Computed values

| compound | symmetry | system | functional | remark | formation energy per atom [eV per atom] | measured |
|---|---|---|---|---|---|---|
| intermetallic PtCu | Cmmm | - | DFT-LDA | doubtful: it includes the strain energy of another functional's geometry | -0.03 | - |
| Ge2S3Se | P3m1 | - | PBE+D3(BJ) | - | -0.28 | - |
| HfSnO4 | P-4m2 | - | GGA-PBEsol | - | -2.57 | - |
| ZnCaSSe | P3m1 | - | DFT-LDA | - | -1.23 | - |
| Zr2Ca2Se3Te3 | Amm2 | - | GGA-PBEsol | - | -1.14 | - |
| intermetallic NiPt | P-6m2 | - | GGA-PBE | - | -0.01 | NiPt (P4/mmm): formation enthalpy -19 kJ/mol (298 K, calorimetry) |
| GeBiSbTe4 | I-4m2 | - | PBEsol+SOC | doubtful: it includes the strain energy of another functional's geometry | -0.01 | - |
| Ga2Tl2SeTe3 | Fmm2 | - | GGA-PBEsol | - | -0.37 | - |
| RuNi2Si6 (ruthenium nickel silicide) | I4/mmm | - | DFT-LDA | doubtful: it includes the strain energy of another functional's geometry | -0.45 | - |
| MgLaScO4 (magnesium lanthanum scandium oxide) | I4mm | - | SevenNet-l3i5 (machine-learned potential) | - | -2.96 | - |
| V3Co2Si | Fd-3m | - | GGA-PBE | - | -0.33 | - |
| Sn2Hf3Se6Te4 | P3m1 | - | PBE+D3(BJ) | - | -0.79 | - |
| In4GaAlAs6 (indium gallium aluminum arsenide) | P3m1 | - | MACE-MPA-0 (machine-learned potential) | - | -0.28 | - |
| Ta3CN2 | P-6m2 | - | MACE-MPA-0 (machine-learned potential) | - | -0.79 | - |
| YIn2N3 (yttrium indium nitride) | P-3m1 | - | GGA-PBE | - | -0.37 | - |
| beta-SnSe | Cmcm | - | rev-vdW-DF2 | - | -0.47 | formation enthalpy -94.5 kJ/mol (β, 298 K) |
| intermetallic Cu3In4Sn | P4mm | - | PBE+D3 | doubtful: it includes the strain energy of another functional's geometry | 0.10 | - |
| Pb2SSeTe2 | C2/m | - | GGA-PBE | - | -0.03 | - |
| ZrGeSi2O8 | P1 | - | MACE-MPA-0+D3(BJ) (machine-learned potential) | - | -2.71 | - |
| LiBi8InTe14 (lithium bismuth indium telluride) | P2/m | - | PBE+D3(BJ) | - | -0.28 | - |
| SrK4Se2F2 | P4/mmm | - | PBEsol+D3(BJ) | doubtful: it includes the strain energy of another functional's geometry | -1.68 | - |
| C15 Ir2Ca | - | - | GGA-PBEsol | - | -0.42 | - |
| LiTa2O5 (lithium tantalum oxide) | Cmcm | - | DFT-LDA | - | -2.76 | - |
| IrPtCu2Al8 | C222 | - | GGA-PBE | - | -0.44 | - |
| HfTiCN | P3m1 | - | PET-OMAD-S (machine-learned potential) | - | -1.27 | - |
| NbP (niobium phosphide) | P6_3/mmc | optimized from the NiAs prototype | PET-OMAD-S (machine-learned potential) | - | -1.04 | - |
| 2H-SiGe | - | - | GGA-PBE | - | 0.04 | - |
| intermetallic ScAg2 | I4/mmm | - | r²SCAN | doubtful: it includes the strain energy of another functional's geometry | -0.31 | - |
| NiCu3Al8 | C2 | - | optB88-vdW | doubtful: it includes the strain energy of another functional's geometry | -0.26 | - |
| MnCl2 | C2/m | - | DFT-LDA | doubtful: it includes the strain energy of another functional's geometry | -0.99 | MnCl2 (R-3m): formation enthalpy -483.8 kJ/mol, or -1.671 eV/atom (298 K) |
| intermetallic Hf7Nb2 | P-6m2 | - | GGA-PBE | - | 0.08 | - |
| SnSi4C5 | I-4m2 | - | r²SCAN | doubtful: it includes the strain energy of another functional's geometry | -0.07 | - |